Computed values

r2SCAN run on triclinic InMoO₃ (P1̄, no. 2) finished: average volume per atom = 13 Å3/atom
r2SCAN run on orthorhombic Li₂Ga₂GeS₆ (Fdd2, no. 43) finished: high-frequency dielectric constant ε_∞ (r2SCAN) = 4.73
HSE06 run on La2CuInS5 (Pnma) finished: theoretical energy band gap = 1.9 eV
r2SCAN+rVV10 run on hexagonal Sc₅Te₃ (P6₃/mcm, no. 193), (0001) surface finished: surface energy = 0.9 J/m²
Boltzmann equation in the hybrid HSE06, with Sn's mass set to 28.1 run on orthorhombic PbZn₂SnN₄ (Pmn2₁, no. 31), temperature: 300, mass of: Sn, mass: 28.1 finished: HSE06 Boltzmann-transport mean phonon thermal conductivity at 300 K with mass substitution on one element = 32.95 W/m-K, maximum directional κ_lat at T = 300 K from the phonon BTE with HSE06 force constants and an artificial mass for one element = 35.13 W/m-K, smallest principal value of the HSE06 BTE lattice thermal conductivity tensor at 300 K with the mass of one element artificially altered = 31.10 W/m-K, ratio of maximum to minimum directional lattice thermal conductivity at 300 K from the Boltzmann transport equation with HSE06 and a modified atomic mass for one element = 1.13, average isotopically pure lattice thermal conductivity at 300 K (BTE, HSE06, atomic mass of one element changed) = 33.77 W/m-K, average phonon linewidth-to-frequency ratio at 300 K from the HSE06 Boltzmann transport equation with the mass of one element altered = 0.72 %
r2SCAN run on tetragonal Ta₃Ga₂ (P4/mbm, no. 127), (1 0 0) surface finished: surface energy = 2.6 J/m²
r2SCAN run on tetragonal Zr₂Au (I4/mmm, no. 139) finished: average volume per atom = 21 Å3/atom; vs experimental value: volume 20.52 Å³/atom (diffraction)
a model fitted to full electron-phonon transport (PBEsol, on bands fitted to HSE06's, with spin-orbit coupling) run on chalcopyrite BeGeP₂ finished: optimised power factor S²σ for hole doping (directional mean, model calibrated on full matrix elements) = 39 μW/(cm K²)